Simulation summary

formula & symmetry & functional & average volume per atom [Å3/atom] & observed \\
\hline
tetragonal TlSe (thallium monoselenide) & I4/mcm & DFT (LDA) & 26.3 & volume 28.02 Å³/atom (diffraction) \\